With HSE06@PBE, we obtain for a 2D form of trigonal Ge2Sb2Se5 (space group P-3m1) (2 layers) a computed bandgap of 0.45 eV.

In the lab, BiISe (Pnma) shows an optical gap of 1.29 eV (roughly, at an unstated temperature, by diffuse reflectance, on a single crystal). With HSE06 hybrid DFT, we obtain for a (010)-oriented surface of orthorhombic BiISe (space group Pnma) (6.3 Å film) a computed bandgap of 2.13 eV.

Calculations on a (010)-oriented surface of monoclinic Al2AsP (space group Cm) (9.9 Å film) with HSE06+D4 yield a computed bandgap of 1.57 eV.

With DFT (PBE), we obtain for a (110) slab of CoGa (about 12 Å thick, with Al for the outermost Ga) a computed bandgap of 0.00 eV.